Simulation summary

Q: What does MS-PBEl give for Y₁₁ErO₁₈ (P31m) (remark: doubtful)?
A: The calculated largest Eg near the Fermi energy is 2.333 eV.

Q: What does DSH give for CsYCdBr₆ (P312)?
A: The calculated largest Eg near the Fermi energy is 6.565 eV and the calculated occupied-unoccupied gap is 6.565 eV.

Task: estimate the rSCAN result for Br substituting for O (site 1 of 3) in Mg3V2O8 (Cmce) (1 in 16).
Answer: calculated largest Eg near the Fermi energy 2.141 eV and calculated occupied-unoccupied gap 0.941 eV
In experiments on undoped Mg3V2O8 (Cmce), the optical gap is 3.85 eV (fundamental absorption boundary, optical absorption).

Task: estimate the HSE06 result for V(O)⁰ (site 5 of 5) in Sc₂HfSiO₇ (Cm) (44-atom simulation cell).
Answer: calculated largest Eg near the Fermi energy 3.459 eV and calculated occupied-unoccupied gap 2.646 eV

Task: estimate the PBEsol result for ZnSnGe2O7 (C2).
Answer: calculated largest Eg near the Fermi energy 2.109 eV and calculated occupied-unoccupied gap 2.109 eV

Q: What does rVV10 give for Bi(Si) in SiCl₂ (Pnma) (1 of 8 replaced) (remark: doubtful)?
A: The calculated largest Eg near the Fermi energy is 1.576 eV.

Q: What does HSE06+D3(BJ) give for V(S)⁰ (site 2 of 5) in Zr₂Sn₂PtS₁₀ (P3̄m1) (45-atom simulation cell)?
A: The calculated largest Eg near the Fermi energy is 0.432 eV and the calculated occupied-unoccupied gap is 0.432 eV.

Q: What does HSE06 give for Br substituting for Te in ZnInAsTe (R3m) (1 in 7)?
A: The calculated largest Eg near the Fermi energy is 0.905 eV and the calculated occupied-unoccupied gap is 0.000 eV.

Q: What does PBEsol give for InAlPAs (I2₁2₁2₁)?
A: The calculated largest Eg near the Fermi energy is 1.206 eV and the calculated occupied-unoccupied gap is 1.206 eV.

Q: What does B3PW91 give for Bi substituting for Cd (next to 3 S and 1 Se) in MgCd3S3Se (P1) (1 in 12)?
A: The calculated largest Eg near the Fermi energy is 1.455 eV, the calculated occupied-unoccupied gap is 1.194 eV, the total spin moment per cell is 1 μB and the maximum local spin moment is 0.358 μB.

Task: estimate the vdW-DF3-opt1 result for Sn₃Ge₃Se₅Te (P3m1).
Answer: calculated largest Eg near the Fermi energy 0.212 eV and calculated occupied-unoccupied gap 0.212 eV

Q: What does PBEsol give for As(Sn) in GeSiCSn (I2₁2₁2₁) (1 of 8 replaced)?
A: The calculated largest Eg near the Fermi energy is 0.321 eV and the calculated occupied-unoccupied gap is 0.000 eV.

Task: estimate the GFN1-xTB (tight binding) result for NbW₂ReSe₈ (Imm2) (remark: doubtful: it relaxed to a cell whose proportions differ from the given one's by over 8%).
Answer: calculated largest Eg near the Fermi energy 0.439 eV and calculated occupied-unoccupied gap 0.439 eV

Q: What does HSE06 give for Ga substituting for In in chalcopyrite AgInS2 (I-42d) (1 in 10)?
A: The calculated largest Eg near the Fermi energy is 1.563 eV and the calculated occupied-unoccupied gap is 1.563 eV.
As measured, undoped AgInS2 (chalcopyrite, I-42d) has a band gap of 1.9 eV.

Task: estimate the HSE06 result for Y₃Sc₂Al₂N₇ (R3̄m).
Answer: calculated largest Eg near the Fermi energy 1.107 eV and calculated occupied-unoccupied gap 1.107 eV

Task: estimate the DD-r²SCANH result for PtN2 (Pa-3).
Answer: calculated largest Eg near the Fermi energy 1.883 eV and calculated occupied-unoccupied gap 1.883 eV

Q: What does HSE12 give for V(Ba)⁰ (site 1 of 3) in Ba₄SeTe₃ (Pmmm) (32-atom simulation cell)?
A: The calculated largest Eg near the Fermi energy is 2.172 eV and the maximum local spin moment is 0.349 μB.

Task: estimate the r²SCAN+rVV10 result for Pd(Si) in orthorhombic ZnSiN₂ (1 of 8 replaced).
Answer: calculated largest Eg near the Fermi energy 1.542 eV and calculated occupied-unoccupied gap 0.399 eV

Q: What does RS-DDH give for neutral antisite vanadium on the P sublattice in VP₂O₇ (P1) (40-atom simulation cell)?
A: The calculated largest Eg near the Fermi energy is 4.775 eV, the calculated occupied-unoccupied gap is 4.775 eV, the total spin moment per cell is 4 μB and the maximum local spin moment is 0.786 μB.

Q: What does vdW-DF2 give for H(O) (site 2 of 2) in YBiV₂O₈ (I4̄m2) (with 4.17% hydrogen) (remark: doubtful)?
A: The calculated largest Eg near the Fermi energy is 2.295 eV.
Experimentally, undoped Bi0.5Y0.5VO4 (alloy, I41/amd) has a band gap of 2.7 eV (diffuse reflectance onset).

Q: What does HSE06 give for Cd(Sn) in LN-type ZnSnO₃ (1 of 8 replaced)?
A: The calculated largest Eg near the Fermi energy is 1.916 eV, the calculated occupied-unoccupied gap is 1.051 eV, the total spin moment per cell is 2 μB and the maximum local spin moment is 0.369 μB.
In experiments on undoped ZnSnO3 (R3c), the band gap is 3.4 eV.

Task: estimate the DD-PBE0 result for beta-GaSe (P6₃/mmc).
Answer: calculated largest Eg near the Fermi energy 1.860 eV and calculated occupied-unoccupied gap 1.860 eV
Experiment gives GaSe (P63/mmc) a band gap of 2.09 eV (hexagonal).

Task: estimate the HSE06 result for V(As)⁰ (site 8 of 8) in In₃Ga₅As₈ (P1) (32-atom simulation cell).
Answer: calculated largest Eg near the Fermi energy 0.664 eV and calculated occupied-unoccupied gap 0.000 eV

Task: estimate the rMS-RPBEl result for Sᵢ⁰ in Pb₂SnS₂Te (P3m1) (36-atom simulation cell).
Answer: calculated largest Eg near the Fermi energy 0.690 eV and calculated occupied-unoccupied gap 0.690 eV

Task: estimate the HSE06 result for S(O) in SrZnC₂O₆ (R3̄) (with 2.38% sulfur).
Answer: calculated largest Eg near the Fermi energy 5.195 eV and calculated occupied-unoccupied gap 5.195 eV

Task: estimate the r²SCAN+rVV10 result for Bi(Te) in MoSTe (Pnma) (1 of 8 replaced).
Answer: calculated largest Eg near the Fermi energy 0.570 eV and calculated occupied-unoccupied gap 0.000 eV

Q: What does DD-r²SCANH give for Cd₃ZnSn₂O₈ (Pm)?
A: The calculated largest Eg near the Fermi energy is 3.027 eV and the calculated occupied-unoccupied gap is 3.027 eV.

Task: estimate the WC result for InGa2Al5P8 (Pm).
Answer: calculated largest Eg near the Fermi energy 1.457 eV and calculated occupied-unoccupied gap 1.457 eV

Task: estimate the HSE06 result for InGaAs2 (I-42m).
Answer: calculated largest Eg near the Fermi energy 0.739 eV and calculated occupied-unoccupied gap 0.739 eV
As measured, Ga0.5In0.5As (alloy) has a band gap of 0.8 eV (polycrystal, 100 K, direct, n = 5e16 to 2.5e18 cm-3, photoconductivity).

Task: estimate the B3LYP result for AlVO4 (P2/c).
Answer: calculated largest Eg near the Fermi energy 3.290 eV and calculated occupied-unoccupied gap 3.290 eV

Task: estimate the MN12-SX result for V(S)⁰ in GaAlSeS (P3̄m1) (32-atom simulation cell) (remark: doubtful: the cell, or its vacuum, may be too small for this result).
Answer: calculated largest Eg near the Fermi energy 1.386 eV and calculated occupied-unoccupied gap 1.386 eV

Q: What does HSE06@PBE give for a neutral O interstitial in anatase-type SnO2 (I41/amd) (30-atom cell)?
A: The calculated largest Eg near the Fermi energy is 2.807 eV and the calculated occupied-unoccupied gap is 2.807 eV.
When undoped SnO2 (P42/mnm) is measured, the band gap is 3.6 eV (300 K, optical).